compound & space group & system & theory & remark & result & expt. \\
\hline
RbNa2Bi & Fm-3m & - & LC-ωPBE & - & calculated E$_g$ 4.04 eV & - \\
Mg$_3$SnO & Pm$\bar{3}$m & - & PBEsol & - & V/N 16.4 A^3/atom & - \\
LuSeF & P6$_3$/mmc & - & TASK & - & calculated lowest direct bandgap 3.224 eV & - \\
HfPt2B2 & I4/mmm & - & r2SCAN & - & crystal density 15.63 g cm⁻³; average distance from each atom to its closest neighbor 2.161 Å; a 3.723 Å; lattice constant c 9.045 Å; mean bond length between the Pt site and its 4 nearest neighbours 2.342 Å & - \\
calcite-type GaBO$_3$ & - & - & PET-OMAD-S (machine-learned potential) & - & compression modulus 197 GPa & - \\
Sc$_2$TeSe & P$\bar{6}$m2 & under uniaxial strain of +1.5% in the [0001] direction & PBEsol & - & calculated E$_g$ 0.00 eV & - \\
L10 VIr & P4/mmm & - & r2SCAN & - & V/N 13.6 A^3/atom & volume = 14.00 Å³/atom (diffraction) \\
Cd$_6$TeSe$_5$ & Cm & - & PBEsol & - & VRH shear modulus G 14.81 GPa; E$_{VRH}$ 40.40 GPa; maximum phonon frequency at Γ (simulation cell) 190.4 1/cm; formation energy referenced to the R3m phases of CdSe and CdTe 8.579 meV atom⁻¹; ν$_H$ 0.364; polycrystalline P-wave velocity 3.488 km/s & - \\
CeZrPd2Sb2 & C2/m & +3% uniaxial strain along [11-20] & r2SCAN & - & calculated E$_g$ 0.00 eV & - \\
Pb2Se3S & Fmm2 & - & PBEsol & - & V/N 25.4 A^3/atom & - \\
SrAuO$_2$ & C2/m & - & PBEsol & without LO-TO splitting & maximum zone-center phonon frequency (no LO-TO splitting) 581 1/cm & - \\
AlNiF$_6$ & R$\bar{3}$ & - & LDA & - & near-Fermi-level density of states (DOS, window half-width ≈ 0.2 eV) 0.659 states/eV per atom; near-E$_F$ spin polarization 96.87 %; largest atomic spin magnetic moment 0.756 μ_B & - \\
Sn$_2$Ge$_5$Si & P3m1 & - & HSE06 & - & V/N 25.5 A^3/atom & - \\
CdZn4SSe4 & R3m & - & optB86b-vdW & - & calculated E$_g$ 0.75 eV & - \\
KCuO & I4/mmm & biaxially strained by +3% in the (001) plane & SOGGA & - & calculated lowest direct bandgap 1.178 eV & - \\
CaPbCdO$_2$Cl$_2$ & Cm & - & r2SCAN & - & V/N 20.8 A^3/atom & - \\
HgZnSe$_2$ & R3m & - & HSE06 & - & calculated lowest direct bandgap 0.590 eV & - \\
IrGaS & Pmn2$_1$ & - & PBEsol & - & lowest q = 0 optical phonon frequency ν$_{opt}$ (minus sign if imaginary) 95.66 1/cm & - \\
Mg$_2$PtAg & Fm$\bar{3}$m & - & PBEsol & - & E$_{form}$ -0.55 eV/atom & - \\
cubic GeTe & - & - & rVV10 & - & V/N 28.3 A^3/atom & volume = 26.81 Å³/atom (diffraction) \\
TaRuRhGa & F$\bar{4}$3m & - & LDA & - & E$_{form}$ -0.51 eV/atom & - \\
MgYZnGe2 & P3m1 & - & PBEsol & - & V/N 21.0 A^3/atom & - \\
ZrRu4Ga3 & P4/mmm & - & LDA & - & near-Fermi-level density of states (DOS, window half-width ≈ 0.2 eV) 0.756 states/eV per atom & - \\
PtNiSi & P4/nmm & - & r2SCAN & - & V/N 12.6 A^3/atom & - \\